With r2SCAN meta-GGA, we obtain for Mg2ZrIn (P4/mmm) (remark: without LO-TO splitting) a highest Γ-point phonon frequency of 236 1/cm. With rVV10, we obtain for CoTeI (Pmmn) (+1.6% uniaxial strain along [100]) (remark: without LO-TO splitting) a highest Γ-point phonon frequency of 227 1/cm. Calculations on NbMo5 (Cmmm) with HSE03 (remark: without LO-TO splitting) yield a highest Γ-point phonon frequency of 279 1/cm. Calculations on Li3Al (Fm-3m) with HSE06 hybrid DFT (remark: without LO-TO splitting) yield a highest Γ-point phonon frequency of 387 1/cm. With SevenNet-l3i5 (machine-learned potential), we obtain for FeIrNi (I4mm) (remark: doubtful: it relaxed to a cell whose proportions differ from the given one's by over 8%; without LO-TO splitting) a highest Γ-point phonon frequency of 322 1/cm. With PET-OMAD-S (machine-learned potential), we obtain for InAl3Bi4 (Cm) (on the lattice of InAl3Sb4) (remark: without LO-TO splitting) a highest Γ-point phonon frequency of 323 1/cm. With GFN1-xTB (tight binding), we obtain for In4NP2As (Cm) (remark: without LO-TO splitting) a highest Γ-point phonon frequency of 403 1/cm. With r2SCAN meta-GGA, we obtain for Co2SbAsSe2 (P2_1) (on the lattice of Co2SbAsS2) (remark: without LO-TO splitting) a highest Γ-point phonon frequency of 348 1/cm. Calculations on PbTi2SnO6 (R3m) with r2SCAN meta-GGA (remark: doubtful: the cells may differ in a second way, such as a distortion that only some of them made, so their differences needn't come from the stated change; without LO-TO splitting) yield a highest Γ-point phonon frequency of 805 1/cm. Calculations on YAu2Si2 (I4/mmm) (+6.75% shear strain between [110] and [001]) with PET-MAD-S 1.6 (machine-learned potential) (remark: without LO-TO splitting) yield a highest Γ-point phonon frequency of 497 1/cm. Calculations on CaInAlGe2 (P3m1) (on the lattice of SrInAlGe2) with DFT (PBEsol) (remark: without LO-TO splitting) yield a highest Γ-point phonon frequency of 254 1/cm. With DFT (PBEsol), we obtain for Ti6CuSn2 (P-62m) (remark: without LO-TO splitting) a highest Γ-point phonon frequency of 274 1/cm. Calculations on Ba4CaTe5 (I4/mmm) (+2.4% biaxial strain in the (110) plane, other dimensions held) with PBE0 (remark: without LO-TO splitting) yield a highest Γ-point phonon frequency of 151 1/cm. With PET-OMAD-S (machine-learned potential), we obtain for Ta4Nb4NiPd3 (I4mm) (at 3 GPa) (remark: without LO-TO splitting) a highest Γ-point phonon frequency of 228 1/cm. With r2SCAN meta-GGA, we obtain for Rb4SSe (P4/mmm) (+1% biaxial strain in the (001) plane) (remark: without LO-TO splitting) a highest Γ-point phonon frequency of 154 1/cm. Calculations on BaSrCa2P2O (I4mm) with HISS (remark: without LO-TO splitting) yield a highest Γ-point phonon frequency of 398 1/cm. With PET-OMAD-S (machine-learned potential), we obtain for bismuth monotelluride (Fm-3m) (on the lattice of InTe) (remark: without LO-TO splitting) a highest Γ-point phonon frequency of 145 1/cm. As measured, BiTe (P-3m1) has a highest zone-centre phonon of 128 cm⁻¹ (film, Raman at room temperature). Calculations on hafnium titanate (P-42_1m) with DFT (PBEsol) (remark: without LO-TO splitting) yield a highest Γ-point phonon frequency of 794 1/cm. With DFT (PBEsol), we obtain for Al2B3N5 (Imm2) (at 6 GPa) (remark: without LO-TO splitting) a highest Γ-point phonon frequency of 1057 1/cm. Calculations on BaBi2S4 (R-3m) with DFT-LDA (remark: without LO-TO splitting) yield a highest Γ-point phonon frequency of 266 1/cm. Calculations on VPd (Pmma) with MACE-MPA-0 (machine-learned potential) (remark: without LO-TO splitting) yield a highest Γ-point phonon frequency of 198 1/cm. Calculations on Sn3ZnO4 (Amm2) (-2% biaxial strain in the (001) plane) with rVV10 (remark: without LO-TO splitting) yield a highest Γ-point phonon frequency of 510 1/cm. Calculations on Ba2CdO3 (C2/c) with MACE-MPA-0 (machine-learned potential) (remark: without LO-TO splitting) yield a highest Γ-point phonon frequency of 488 1/cm. Calculations on HfTi4Mn (C2/m) (-3.6% biaxial strain in the (001) plane) with MACE-MPA-0 (machine-learned potential) (remark: without LO-TO splitting) yield a highest Γ-point phonon frequency of 237 1/cm. Calculations on PdSi2 (I4/mcm) with DFT (PBEsol) (remark: without LO-TO splitting) yield a highest Γ-point phonon frequency of 388 1/cm. Calculations on Sc2CoIn (P4/mmm) (-0.5% biaxial strain in the (100) plane) with r2SCAN meta-GGA (remark: without LO-TO splitting) yield a highest Γ-point phonon frequency of 267 1/cm. Calculations on TiMo2Si2C5 (R3m) (+2% biaxial strain in the (0001) plane) with DFT (PBEsol) (remark: without LO-TO splitting) yield a highest Γ-point phonon frequency of 758 1/cm. Calculations on vanadium diphosphide (C2/m) (-0.8% uniaxial strain along [001]) with PET-MAD-S 1.6 (machine-learned potential) (remark: without LO-TO splitting) yield a highest Γ-point phonon frequency of 429 1/cm. With rVV10, we obtain for TiS3 (Cmcm) (remark: without LO-TO splitting) a highest Γ-point phonon frequency of 530 1/cm. When TiS3 (P21/m) is measured, the highest zone-centre phonon is 559 cm⁻¹ (298 K, Ag mode, Raman). Calculations on Nb3Mo2Co (P4/mmm) with HSE12 (remark: without LO-TO splitting) yield a highest Γ-point phonon frequency of 278 1/cm. With r2SCAN meta-GGA, we obtain for MgTiGa2 (P4/mmm) (remark: without LO-TO splitting) a highest Γ-point phonon frequency of 328 1/cm. With GFN1-xTB (tight binding), we obtain for zirconium trisulfide (P2_1/m) (-1% uniaxial strain along [100]) (remark: doubtful: it relaxed to a cell whose proportions differ from the given one's by over 8%; without LO-TO splitting) a highest Γ-point phonon frequency of 468 1/cm. As measured, unstrained ZrS3 (P21/m) has a highest zone-centre phonon of 530 cm⁻¹ (Raman).